Mg3CdPt4In4 (P-43m) / r²SCAN+rVV10+SOC / volume 20.9 Å³/atom
NbMo2Se2Te4 (P3m1), -3% (0001) biaxial strain / r²SCAN+rVV10 / volume 24.0 Å³/atom
InAl4P4As (R3m), uniaxial [1-100] strain of +2% / r2SCAN / volume 22.2 Å³/atom
PbSb2O6-type calcium metaantimonate (P-31m), -1.5% (0001) biaxial strain / PBEsol / volume 13.3 Å³/atom [experiment: unstrained CaSb2O6 (P-31m): volume = 13.27 Å³/atom (294 K, diffraction)]